Relaxed structures from a DFT study of interstitial Na in Sb2Se3 (Pnma)

They can include metastable forms and reference structures, such as a clean host or a free molecule. Learned potentials proposed many of the starting structures, and made any amorphous part.

A periodic cell (NaSb24Se36, charge -1), relaxed in r2SCAN+rVV10 with forces of up to 0.11 eV/Å left:
61
Lattice="0 0 -11.609 0 -11.9659 0 -12.0115 0 0" pbc="T T T"
Sb -4.089 -8.992 -11.217
Sb -4.341 -5.006 -11.177
Sb -4.248 -1.022 -11.199
Se -10.514 -8.939 -11.056
Se -10.528 -4.915 -10.975
Se -10.491 -1.068 -10.968
Se -6.624 -8.967 -10.162
Se -6.721 -4.984 -10.107
Se -6.647 -1.003 -10.141
Sb -11.789 -10.863 -9.657
Sb -11.773 -6.991 -9.604
Sb -11.783 -2.987 -9.468
Se -3.502 -10.978 -9.365
Se -3.515 -6.966 -9.341
Se -3.529 -2.993 -9.343
Se -9.52 -10.948 -8.22
Se -9.512 -6.945 -8.212
Se -9.512 -2.964 -8.142
Sb -5.719 -10.919 -7.87
Sb -5.712 -6.95 -7.825
Sb -5.717 -2.961 -7.806
Se -0.641 -8.943 -7.491
Se -0.632 -4.987 -7.458
Se -0.664 -0.914 -7.426
Se -4.541 -8.946 -6.469
Se -4.548 -4.96 -6.451
Se -4.557 -0.943 -6.463
Sb -10.3 -8.947 -6.375
Sb -10.288 -0.944 -6.356
Sb -10.285 -4.989 -6.321
Sb -1.805 -10.999 -5.292
Sb -1.788 -6.834 -5.309
Sb -1.848 -2.904 -5.334
Se -7.6 -11.005 -5.197
Se -7.59 -7.025 -5.199
Se -7.581 -3.035 -5.224
Se -11.352 -2.959 -4.608
Se -11.347 -10.904 -4.523
Se -11.352 -6.964 -4.474
Sb -6.356 -9.014 -3.899
Sb -6.377 -5.026 -3.863
Sb -6.355 -1.04 -3.922
Se -2.61 -8.888 -3.61
Se -2.422 -4.88 -3.568
Se -2.414 -0.986 -3.567
Se -8.487 -8.945 -2.254
Se -8.574 -4.996 -2.283
Se -8.519 -1.019 -2.286
Na -10.532 -10.932 -1.798
Sb -0.612 -8.726 -1.814
Sb -12.008 -4.665 -1.686
Sb -11.811 -1.719 -1.674
Se -5.285 -10.968 -1.522
Se -5.381 -6.96 -1.516
Se -5.398 -2.996 -1.515
Se -1.622 -10.74 -0.571
Se -1.729 -6.826 -0.543
Sb -7.822 -3.003 -0.516
Se -1.724 -3.023 -0.481
Sb -7.754 -6.999 -0.432
Sb -7.583 -10.905 -0.328

A periodic cell (NaSb24Se36, charge -1), relaxed in r2SCAN+rVV10:
61
Lattice="0 0 -11.609 0 -11.9659 0 -12.0115 0 0" pbc="T T T"
Sb -4.149 -8.995 -11.25
Sb -4.105 -4.991 -11.152
Se -10.465 -9.024 -10.974
Se -10.453 -5.009 -11.006
Se -10.514 -1.035 -10.961
Sb -4.212 -0.988 -11.036
Se -6.531 -5.015 -10.186
Se -6.527 -8.961 -10.147
Se -6.62 -1.009 -10.087
Sb -11.933 -6.998 -10.027
Sb -11.753 -11 -9.68
Sb -11.751 -3.03 -9.666
Se -3.09 -6.985 -9.638
Se -3.43 -10.959 -9.309
Se -3.466 -3.025 -9.296
Se -9.551 -10.984 -8.093
Se -9.715 -7.06 -8.073
Se -9.542 -3.016 -8.127
Na -4.972 -7.724 -7.974
Sb -5.676 -3.077 -7.61
Sb -5.602 -11.073 -7.543
Se -0.693 -8.985 -7.263
Sb -7.189 -6.108 -7.281
Se -0.745 -4.965 -7.294
Se -0.675 -1.015 -7.336
Se -4.591 -5.065 -6.391
Sb -10.266 -5.012 -6.362
Se -4.426 -1.093 -6.336
Sb -10.29 -1.038 -6.328
Sb -10.308 -9.07 -6.248
Se -4.364 -9.432 -5.982
Sb -1.744 -6.955 -5.381
Sb -1.772 -2.999 -5.403
Sb -1.772 -10.924 -5.34
Se -7.605 -11.044 -5.173
Se -7.549 -3.018 -5.143
Se -7.722 -7.027 -4.855
Se -11.387 -2.958 -4.36
Se -11.322 -11.02 -4.301
Se -11.374 -6.978 -4.334
Sb -6.338 -9.151 -3.774
Sb -6.327 -4.934 -3.679
Sb -6.405 -1.045 -3.725
Se -2.381 -8.971 -3.503
Se -2.433 -4.971 -3.534
Se -2.54 -0.991 -3.516
Se -8.533 -9.03 -2.188
Se -8.511 -4.97 -2.175
Se -8.567 -1.003 -2.186
Sb -0.102 -9.021 -2.129
Sb -0.176 -4.866 -2.113
Sb -0.357 -0.973 -2.033
Se -5.379 -2.975 -1.559
Se -5.359 -11.033 -1.494
Se -5.296 -7.007 -1.534
Se -1.334 -6.955 -0.835
Se -1.451 -10.898 -0.66
Se -1.493 -2.987 -0.655
Sb -7.708 -11.006 -0.362
Sb -7.643 -7.052 -0.38
Sb -7.708 -3.021 -0.376

A periodic cell (NaSb24Se36, charge +1), relaxed in HSE06:
61
Lattice="0 0 -11.609 0 -11.9659 0 -12.0115 0 0" pbc="T T T"
Sb -4.512 -8.962 -11.333
Sb -4.291 -4.947 -11.186
Sb -4.292 -1.001 -11.188
Se -10.488 -9 -10.955
Se -10.43 -4.971 -10.97
Se -10.432 -1.064 -10.967
Se -6.652 -4.976 -10.156
Se -6.653 -1.004 -10.157
Se -6.755 -8.971 -10.132
Na -1.614 -8.977 -10.039
Sb -11.61 -3.018 -9.559
Sb -11.427 -11.092 -9.513
Sb -11.414 -6.905 -9.513
Se -3.564 -11.008 -9.42
Se -3.556 -6.921 -9.423
Se -3.492 -2.981 -9.407
Se -9.482 -3.007 -7.997
Se -9.391 -10.989 -7.942
Se -9.385 -6.986 -7.937
Sb -5.63 -10.937 -7.782
Sb -5.619 -6.939 -7.785
Sb -5.609 -2.957 -7.815
Se -0.56 -4.985 -7.288
Se -0.559 -0.997 -7.292
Se -0.579 -8.969 -7.221
Se -4.451 -8.939 -6.476
Se -4.483 -4.94 -6.437
Se -4.486 -0.965 -6.44
Sb -10.243 -4.974 -6.182
Sb -10.241 -1.048 -6.189
Sb -10.252 -8.996 -6.12
Sb -1.72 -10.958 -5.395
Sb -1.719 -6.954 -5.398
Sb -1.719 -2.975 -5.354
Se -7.53 -10.99 -5.176
Se -7.53 -7.015 -5.175
Se -7.542 -3.019 -5.179
Se -11.376 -10.975 -4.333
Se -11.376 -6.98 -4.332
Se -11.369 -2.992 -4.312
Sb -6.417 -8.999 -3.801
Sb -6.418 -5.004 -3.821
Sb -6.417 -1.034 -3.824
Se -2.49 -8.962 -3.639
Se -2.472 -4.957 -3.596
Se -2.47 -0.997 -3.592
Se -8.549 -4.992 -2.255
Se -8.547 -1.004 -2.253
Se -8.559 -8.984 -2.248
Sb -0.393 -8.94 -2.038
Sb -0.378 -4.951 -1.979
Sb -0.373 -0.972 -1.981
Se -5.443 -10.965 -1.49
Se -5.446 -6.981 -1.496
Se -5.398 -2.993 -1.528
Se -1.594 -10.923 -0.716
Se -1.594 -6.957 -0.712
Se -1.509 -2.955 -0.628
Sb -7.821 -11.005 -0.458
Sb -7.824 -6.986 -0.463
Sb -7.731 -3.012 -0.439

A periodic cell (NaSb24Se36, charge -1), relaxed in HSE06:
61
Lattice="0 0 -11.609 0 -11.9659 0 -12.0115 0 0" pbc="T T T"
Sb -4.25 -9.043 -11.08
Sb -4.256 -1.088 -11.103
Sb -4.284 -5.072 -11.03
Se -10.495 -8.949 -10.922
Se -10.497 -1.036 -10.935
Se -10.592 -4.99 -10.841
Se -6.627 -1.088 -10.071
Se -6.621 -9.047 -10.046
Se -6.626 -5.064 -9.953
Sb -11.568 -10.973 -9.593
Sb -11.721 -6.997 -9.476
Sb -11.709 -2.966 -9.486
Se -3.485 -11.054 -9.329
Se -3.457 -7.075 -9.285
Se -3.457 -3.035 -9.295
Se -9.441 -10.947 -8.045
Se -9.543 -6.976 -7.981
Se -9.533 -2.96 -8.004
Sb -5.549 -11.02 -7.667
Sb -5.629 -7.075 -7.737
Sb -5.596 -3.003 -7.722
Se -0.88 -4.958 -7.393
Se -0.688 -8.976 -7.3
Se -0.65 -0.929 -7.286
Se -4.374 -9.046 -6.388
Se -4.377 -1.041 -6.364
Sb -10.293 -8.961 -6.25
Se -4.611 -5.047 -6.337
Sb -10.263 -0.999 -6.253
Sb -10.339 -4.987 -6.136
Sb -1.674 -6.882 -5.495
Se -7.6 -7.698 -5.445
Sb -1.656 -2.919 -5.443
Se -7.662 -2.512 -5.373
Sb -1.721 -10.888 -5.254
Se -7.412 -11.084 -5.019
Se -11.343 -6.952 -4.369
Sb -7.747 -5.091 -4.446
Se -11.32 -2.952 -4.343
Se -11.387 -10.937 -4.205
Sb -6.307 -9.113 -3.75
Sb -6.32 -1.079 -3.723
Se -2.269 -4.929 -3.628
Se -2.472 -8.898 -3.546
Se -2.471 -0.978 -3.545
Na -4.989 -5.114 -3.371
Se -8.45 -9.052 -2.149
Se -8.458 -1.089 -2.116
Sb -0.374 -8.908 -1.969
Se -8.845 -5.073 -2.032
Sb -0.359 -0.93 -1.983
Sb -0.284 -4.929 -1.784
Se -5.356 -11.045 -1.348
Se -5.394 -7.034 -1.306
Se -5.393 -3.108 -1.339
Se -1.492 -10.897 -0.617
Se -1.58 -6.905 -0.609
Se -1.55 -2.93 -0.61
Sb -7.712 -11.079 -0.316
Sb -7.772 -7.115 -0.342
Sb -7.756 -3.082 -0.33

A periodic cell (NaSb24Se36, charge +1), relaxed in DD-RSH-CAM:
61
Lattice="0 0 -11.609 0 -11.9659 0 -12.0115 0 0" pbc="T T T"
Sb -4.515 -8.963 -11.327
Sb -4.287 -4.951 -11.196
Sb -4.289 -0.998 -11.198
Se -10.488 -9.001 -10.96
Se -10.429 -4.973 -10.978
Se -10.432 -1.065 -10.976
Se -6.761 -8.971 -10.114
Se -6.649 -4.976 -10.143
Se -6.65 -1.005 -10.144
Na -1.615 -8.978 -10.045
Sb -11.621 -3.019 -9.563
Sb -11.431 -11.095 -9.511
Sb -11.42 -6.903 -9.509
Se -3.569 -11.003 -9.415
Se -3.561 -6.927 -9.419
Se -3.497 -2.982 -9.405
Se -9.479 -3.008 -8.003
Se -9.379 -10.986 -7.948
Se -9.371 -6.991 -7.944
Sb -5.641 -10.934 -7.77
Sb -5.63 -6.939 -7.773
Sb -5.617 -2.957 -7.806
Se -0.563 -4.981 -7.291
Se -0.562 -0.999 -7.295
Se -0.581 -8.97 -7.225
Se -4.452 -8.938 -6.464
Se -4.482 -4.942 -6.427
Se -4.486 -0.961 -6.43
Sb -10.233 -4.978 -6.184
Sb -10.231 -1.045 -6.192
Sb -10.243 -8.995 -6.12
Sb -1.728 -10.958 -5.393
Sb -1.727 -6.956 -5.397
Sb -1.729 -2.975 -5.347
Se -7.53 -10.992 -5.183
Se -7.529 -7.014 -5.182
Se -7.542 -3.019 -5.194
Se -11.373 -10.975 -4.329
Se -11.375 -6.98 -4.326
Se -11.362 -2.993 -4.315
Sb -6.406 -9 -3.811
Sb -6.408 -5.001 -3.834
Sb -6.407 -1.038 -3.838
Se -2.497 -8.962 -3.63
Se -2.482 -4.963 -3.587
Se -2.483 -0.991 -3.582
Se -8.553 -8.983 -2.254
Se -8.543 -4.994 -2.261
Se -8.539 -1.002 -2.259
Sb -0.384 -8.939 -2.034
Sb -0.368 -4.948 -1.976
Sb -0.363 -0.973 -1.981
Se -5.447 -10.968 -1.507
Se -5.45 -6.978 -1.514
Se -5.4 -2.993 -1.543
Se -1.595 -10.925 -0.712
Se -1.596 -6.954 -0.707
Se -1.507 -2.953 -0.617
Sb -7.826 -11.002 -0.451
Sb -7.829 -6.987 -0.455
Sb -7.736 -3.011 -0.437

A periodic cell (NaSb24Se36, charge -1), relaxed in DD-RSH-CAM:
61
Lattice="0 0 -11.609 0 -11.9659 0 -12.0115 0 0" pbc="T T T"
Sb -4.243 -9.043 -11.083
Sb -4.249 -1.089 -11.105
Sb -4.278 -5.072 -11.033
Se -10.492 -8.951 -10.93
Se -10.494 -1.037 -10.944
Se -10.59 -4.99 -10.845
Se -6.629 -1.085 -10.065
Se -6.623 -9.051 -10.039
Se -6.629 -5.064 -9.945
Sb -11.578 -10.974 -9.599
Sb -11.736 -6.998 -9.481
Sb -11.723 -2.966 -9.49
Se -3.478 -11.055 -9.322
Se -3.448 -7.076 -9.282
Se -3.449 -3.037 -9.292
Se -9.438 -10.946 -8.052
Se -9.545 -6.972 -7.988
Se -9.534 -2.963 -8.013
Sb -5.556 -11.02 -7.662
Sb -5.635 -7.075 -7.739
Sb -5.6 -3.004 -7.721
Se -0.888 -4.958 -7.405
Se -0.692 -8.977 -7.309
Se -0.653 -0.927 -7.294
Se -4.372 -9.046 -6.379
Se -4.375 -1.043 -6.355
Se -4.619 -5.049 -6.327
Sb -10.257 -0.998 -6.252
Sb -10.289 -8.959 -6.249
Sb -10.341 -4.985 -6.144
Se -7.599 -7.698 -5.454
Sb -1.683 -6.886 -5.489
Sb -1.663 -2.917 -5.439
Se -7.661 -2.515 -5.382
Sb -1.725 -10.888 -5.255
Se -7.41 -11.084 -5.024
Sb -7.745 -5.094 -4.45
Se -11.342 -6.953 -4.363
Se -11.318 -2.95 -4.337
Se -11.382 -10.937 -4.199
Sb -6.294 -9.113 -3.751
Sb -6.307 -1.082 -3.725
Se -2.271 -4.928 -3.622
Se -2.473 -8.896 -3.54
Se -2.472 -0.978 -3.538
Na -4.985 -5.115 -3.366
Se -8.455 -9.05 -2.157
Se -8.463 -1.092 -2.124
Sb -0.36 -8.905 -1.965
Se -8.853 -5.073 -2.032
Sb -0.346 -0.929 -1.979
Sb -0.271 -4.928 -1.776
Se -5.354 -11.045 -1.359
Se -5.394 -7.036 -1.309
Se -5.392 -3.106 -1.343
Se -1.492 -10.893 -0.61
Se -1.581 -6.903 -0.602
Se -1.551 -2.927 -0.605
Sb -7.719 -11.078 -0.319
Sb -7.778 -7.116 -0.335
Sb -7.761 -3.079 -0.323
